Computed values

compound, symmetry, case, method, remark, result, lab value
mercury selenide, Pnma, -, HSE06+D3, -, mean electron mass 0.42 electron masses, "HgSe (zinc blende, F-43m): electron mass 0.03 m_e"
ordered AuInTe0.25Se1.75, Pm, -, DFT-HSE06, -, calculated smallest direct gap 2.357 eV, -
ordered Sc0.5Al0.5N, R-3m, -, TPSS, -, calculated band gap 0.8 eV, -
Sr2FeMoO6, P4/mmm, P4/mmm order with 33% unlike pairs, BEEF-vdW, -, net moment 0.4 μB per atom, "Sr2FeMoO6 (double perovskite, I4/m): saturation moment per atom 0.36 μB"
skippenite (Bi2Se2Te), -, +4.5% biaxial strain in the (11-20) plane, HSE06+D3, -, calculated band gap 1.2 eV, "unstrained Bi2Se2Te (alloy, R-3m): band gap 0.25 eV (ARPES at 10-80 K)"
MnIrPt6, I4/mmm, +1.2% biaxial strain in the (001) plane, DFT-r2SCAN, -, strain normal to the (001) plane -1.411 %, -
PtLi7, Fm-3m, -, vdW-DF-cx, -, density of states within about 0.2 eV of the Fermi level 0.349 states/eV per atom, -
monoclinic carbon tetrabromide, C2/c, -, rev-vdW-DF2, -, volume 30 Å³ per atom, volume 31.88 Å³/atom (diffraction)
Pb4HgS5, R-3m, -, DFT-r2SCAN, doubtful, mean electron mass 0.25 electron masses, -
NbCo8, I4/mmm, on the lattice of NbRu8, DFT-r2SCAN, -, density of states within about 0.2 eV of the Fermi level 0.980 states/eV per atom; spin polarisation near the Fermi level -28.80 %; largest spin moment on one atom 2.041 μB, -
Sc2ZrO, P63/mmc, -, OFR2, -, density of states within about 0.2 eV of the Fermi level 0.799 states/eV per atom, -
Nb2VPt, P42/mmc, no spin, HSEsol, -, density of states within about 0.4 eV of the Fermi level 0.827 states/eV per atom; energy relative to the ferromagnetic start 242.1 meV per V atom, -
C4H4N8O2, P21/c, -, DFT-r2SCAN, -, hole mass (harmonic mean over directions) 3.663 m_e, -
ordered Sn0.5Si0.375Ge0.125, P3m1, "+1.5% biaxial strain in the (0001) plane, other dimensions held", PET-OMAD-S (machine-learned potential), -, "energy relative to the unstrained cell 4.959 meV/atom; mean in-plane stress, positive in tension 1.869 GPa", -
Zr2MoGe2, P4/mbm, on the lattice of Ti2MoGe2, PET-OMAD-S (machine-learned potential), -, elastic constant C44 197.0 GPa; Poisson's ratio (Hill average) 0.268; longitudinal speed of sound in a polycrystal 7.175 km/s; transverse speed of sound in a polycrystal 4.037 km/s; elastic Debye temperature 539.9 K, -
TiPt3Zn2, P4/mmm, -, WC, -, density of states within about 0.2 eV of the Fermi level 0.566 states/eV per atom, -